ordered Ga<sub>0.5</sub>Al<sub>0.5</sub>F<sub>3</sub> (space group R-3); r2SCAN+rVV10; static ε<sub>r</sub>: 5.4
NbPd2Pt (space group I4/mmm); r2SCAN, for the best-conducting or the mean polarisation (remark: above a zero of ε1 at 0.87 eV that is too damped to count); ħω_p of the lowest plasmon (most conductive polarisation or polarisation average): 22.05 eV
SrTaN<sub>2</sub> (space group R-3m); r2SCAN, for the best-conducting or the mean polarisation (remark: above a zero of ε1 at 1.88 eV that is too damped to count); ħω_p of the lowest plasmon (most conductive polarisation or polarisation average): 13.88 eV
Cd<sub>2</sub>SeBr<sub>2</sub> (space group R-3m); r2SCAN+rVV10; net spin moment: 0.00 μ_B/atom
LiNi<sub>4</sub>O<sub>5</sub> (space group I4/m); DFT (r2SCAN); maximum local moment m<sub>max</sub>: 1.51 μB; magnetic polarization J: 0.00 T; absolute spin polarisation at the Fermi level: 0.0 %; FM stabilisation energy against the most favourable competing order: -41 meV per magnetic atom
Sr<sub>3</sub>GeNb<sub>2</sub>O<sub>10</sub> (space group Cmcm); DFT (r2SCAN); calculated energy gap: 1.82 eV
BaPdO<sub>2</sub> (space group P4/mmm); DFT (r2SCAN); lowest principal plasma energy: 1.03 eV; solar absorption efficiency of a flat surface: 75 %; daylight transmittance at a film thickness of 200 nm: 17 %
Au<sub>2</sub>HgTl<sub>2</sub>Bi (space group Fmm2); DFT (r2SCAN); density: 13.42 g/cm³; decomposition energy (negative if stable): 49 meV per atom; cohesive energy: 2.29 eV/atom; D(E<sub>F</sub>): 0.42 per eV per atom
SeBr2 (space group Fdd2); r2SCAN+rVV10; heat of formation: -0.03 eV/atom
Li<sub>4</sub>PdPt<sub>3</sub>H<sub>4</sub> (space group P4mm); vdW-DF-cx; density: 10.45 g/cm³; decomposition energy (negative if stable): 31 meV per atom; D(E<sub>F</sub>): 0.17 per eV per atom
γ-lithium metaborate; DFT (r2SCAN); calculated energy gap: 8.10 eV [measured: LiBO2 (P21/c): optical gap 7.56 eV (vacuum-UV transmission cutoff)]
MnPtAs4 (space group P2/m); DFT (r2SCAN); net spin moment: 0.00 μ_B/atom
BaIr<sub>2</sub>B<sub>2</sub> (space group I4/mmm); DFT (r2SCAN); density: 10.15 g/cm³; decomposition energy (negative if stable): -32 meV per atom; cohesive energy: 6.34 eV/atom; D(E<sub>F</sub>): 0.23 per eV per atom
IrTeI (space group C2/m); hybrid DFT (HSE06); calculated energy gap: 1.16 eV
HfTi2B4 (space group Immm); phonons alone in r2SCAN, at 300 K; mean free path of conduction electrons at room temperature with the r2SCAN meta-GGA: 12.6 nm
ordered Ba<sub>0.5</sub>Ca<sub>0.5</sub>LuF<sub>5</sub> (space group I4/mmm); hybrid DFT (HSE06); calculated smallest direct band-gap energy E<sub>g</sub>,dir: 9.05 eV
Li<sub>3</sub>GaGeO<sub>5</sub> (space group Pna2<sub>1</sub>); DFT (r2SCAN); optical dielectric constant calculated with r2SCAN: 2.95
Hg2InSe3I (space group P1); r2SCAN+rVV10; average volume per atom: 30.7 Å^3/atom
β-Cu2HgI4 (space group I-42m); r2SCAN+rVV10; electron effective mass for density of states calculations: 0.25 m0; minimum directional electron effective mass: 0.24 m0; m*<sub>e</sub> along the heaviest axis: 0.40 m0; energy separation to the next conduction band at the CBM: 2.10 eV; m*<sub>DOS</sub>,h: 2.60 m0; hole effective mass in the lightest direction: 0.99 m0
LiCuSb (space group P6<sub>3</sub>mc); DFT (r2SCAN); average volume per atom: 18.0 Å^3/atom
LiSrSb (space group Pnma); DFT (r2SCAN); m<sub>e</sub>*: 0.44 m0
Li<sub>4</sub>ZnGaAl<sub>2</sub> (space group P-4m2); phonons alone in PBEsol, at 300 K; electron mean free path λ (300 K): 23.3 nm
sylvanite AgAuTe<sub>4</sub>; r2SCAN+rVV10; calculated energy gap: 0.00 eV [measured: band gap 0 eV (metallic, no gap)]
lead indium tantalate (space group R3), temperature: 300, bands: hse06, carriers: holes, doping: 19; AMSET (r2SCAN's bands fitted to HSE06's, with spin-orbit coupling); polar optical phonon (POP) fraction of intrinsic hole scattering at room temperature: 86 %; intrinsic hole–polar-phonon scattering rate at room temperature: 123.5 per ps; σ (p = 10¹⁹ cm⁻³, 300 K, AMSET): 26 S/cm; Seebeck coefficient calculated with AMSET at room temperature and a hole concentration of 10¹⁹ cm⁻³: 378 μV K⁻¹
Zr4P3Te2 (space group R-3m), wavelength: 633, thickness: 10; r2SCAN+rVV10, from the optical spectrum; plasma frequency ω<sub>p</sub> of the free electrons: 3.57 eV
potassium arsenite (space group Pbcm), temperature: 300; DFT (r2SCAN); highest principal lattice thermal conductivity (LTC) at room temperature from an r2SCAN phonon BTE calculation: 5.27 W/(m K); isotopically pure average lattice thermal conductivity at room temperature (r2SCAN, BTE): 2.55 W/(m K); four-phonon contribution to the total scattering rate of heat-carrying phonons at room temperature (BTE, r2SCAN): 21 %; phonon mean free path at 50% cumulative lattice thermal conductivity at room temperature (BTE, r2SCAN): 9.6 nm
CaGe<sub>3</sub>Te<sub>4</sub> (space group R3m); r2SCAN+rVV10; m<sub>e</sub>*: 0.26 m0
Hg<sub>2</sub>SiO<sub>4</sub> (space group Fddd); r2SCAN+rVV10; highest hole effective mass in any crystal direction: 5.98 m0; energy separation between the highest and second-highest valence bands at the VBM k-point: 0.61 eV; minimum energy separation to the next conduction band for states near the CBM: 2.56 eV; minimum VB1–VB2 splitting over states near the VBM: 0.30 eV; absolute CBM offset between spin channels: 0.00 eV; abs(E<sub>v</sub>↑ − E<sub>v</sub>↓): 0.00 eV
Cu<sub>4</sub>TiS<sub>4</sub> (space group I-42m); r2SCAN+rVV10; η<sub>Q</sub>(Ti): 0.00; quadrupolar coupling constant C<sub>Q</sub> for ⁴⁹Ti: 3.98 MHz
BaSrMgTeO<sub>6</sub> (space group F-43m); DFT (r2SCAN); highest hole effective mass in any crystal direction: 2.034 m0; energy separation between the highest and second-highest valence bands at the VBM k-point: 0.00 eV
silica (space group Pmn2<sub>1</sub>); r2SCAN+rVV10; density: 2.24 g/cm³; decomposition energy (negative if stable): 27 meV per atom; cohesive energy: 6.53 eV/atom [measured: SiO2 (phase not stated): density 2.6 g/cm³ (298 K), cohesive energy 445.8 kcal/mol (atomization enthalpy of polymeric solid)]
MgSnTe<sub>2</sub> (space group P4/mmm); vdW-DF-cx; density: 5.69 g/cm³; D(E<sub>F</sub>): 0.08 per eV per atom